First-principles data

MgAgCaF6 (P42nm) by r2SCAN (remark: has imaginary modes; without LO-TO splitting) → highest optical phonon frequency at Γ 517 cm^-1
melilite-type MgEu2Si2O7 by r2SCAN (remark: without LO-TO splitting) → highest optical phonon frequency at Γ 1006 cm^-1
GaPdF6 (P-1) by r2SCAN (remark: without LO-TO splitting) → highest optical phonon frequency at Γ 613 cm^-1
ZrZnCu2S4 (I-42m) by r2SCAN (remark: without LO-TO splitting) → highest optical phonon frequency at Γ 370 cm^-1
A15 AlV3 by r2SCAN (remark: without LO-TO splitting) → highest optical phonon frequency at Γ 355 cm^-1
Cs3OBr (P63/mmc) by r2SCAN+rVV10 (remark: without LO-TO splitting) → highest optical phonon frequency at Γ 339 cm^-1
AuCu2AsSe4 (I-42m) by r2SCAN (remark: without LO-TO splitting) → highest optical phonon frequency at Γ 229 cm^-1
ferroelectric CsH2PO4 by r2SCAN (remark: without LO-TO splitting) → highest optical phonon frequency at Γ 2948 cm^-1 [observed: highest zone-centre phonon 2680 cm⁻¹ (80 K, Raman)]